Calculated properties

Within TPSS, tetragonal InSc3Ag2 (P4/mmm) is found to have a formation energy of -0.34 eV/atom.
trigonal Zn2SCl2 (P-3m1) was studied in r2SCAN+D3(BJ), where its formation energy equals -1.12 eV/atom.
trigonal Sn3As2S6 (P-3) was studied in PET-OMat-S (machine-learned potential), where its formation energy equals -0.26 eV/atom.
orthorhombic YScCu2Si2 (Imm2) was studied in PET-OMat-S (machine-learned potential), where its formation energy equals -0.63 eV/atom.
cubic HfPdAgCd (F-43m) was studied in MS-PBEl, where its formation energy equals -0.34 eV/atom.
Within PBEsol, Y6Al2N (Fm-3m) is found to have a formation energy of -0.62 eV/atom.
monoclinic HgSb2F8 (C2/m) was studied in PBEsol, where its formation energy equals -2.05 eV/atom.
Within r2SCAN+rVV10, tetragonal Ti2ZnGe (P4/mmm) is found to have a formation energy of -0.46 eV/atom.
tetragonal NiSi (P4/nmm) was studied in PBEsol, where its formation energy equals -0.55 eV/atom. Experiment gives NiSi (Pnma) a formation enthalpy of -86.3 kJ/mol.
Within PET-OMat-S (machine-learned potential), rhombohedral Sn5SSe3Te (R3m) is found to have a formation energy of -0.40 eV/atom.
tetragonal Ag2CdPbTe4 (I-42m) was studied in LDA (remark: doubtful: it includes the strain energy of another functional's geometry), where its formation energy equals -0.06 eV/atom.
rhombohedral CaTlSeCl (R3m) was studied in r²SCAN (remark: doubtful: it includes the strain energy of another functional's geometry), where its formation energy equals -1.77 eV/atom.
α-CdP2 was studied in r2SCAN+D3(BJ)-ATM, where its formation energy equals -0.19 eV/atom.
Within rev-vdW-DF2, orthorhombic ScPb2TaO6 (Amm2) (remark: doubtful: it includes the strain energy of another functional's geometry) is found to have a formation energy of -2.56 eV/atom.
Hg2SnGeP4 (I-4) was studied in PBEsol, where its formation energy equals 0.00 eV/atom.
Within PBEsol, tetragonal ordered Ba1.5Ca0.5Mg (P4/mmm) is found to have a formation energy of -0.04 eV/atom.
Within LAK, rhombohedral CuSnAsTe (R3m) (remark: doubtful: it includes the strain energy of another functional's geometry) is found to have a formation energy of -0.14 eV/atom.
tetragonal Sc2TiSiC (P4/mmm) was studied in HSE06, where its formation energy equals -0.71 eV/atom.
Within SCAN, monoclinic KNaIn2I3Br (Pm) (remark: doubtful: it includes the strain energy of another functional's geometry) is found to have a formation energy of -1.19 eV/atom.
ScTaAu8 (P4/m) was studied in PBEsol, where its formation energy equals -0.33 eV/atom.
Sr4PbTeSe4 (I4/m) was studied in rev-vdW-DF2 (remark: doubtful: it includes the strain energy of another functional's geometry), where its formation energy equals -1.75 eV/atom.
trigonal BaTiNb2O8 (P-3m1) was studied in r2SCAN+rVV10, where its formation energy equals -3.07 eV/atom.
rhombohedral BAl6P6As (R3m) was studied in HSE06, where its formation energy equals -0.54 eV/atom.
AuAgCl6 (P312) was studied in r2SCAN+SOC, where its formation energy equals -0.35 eV/atom.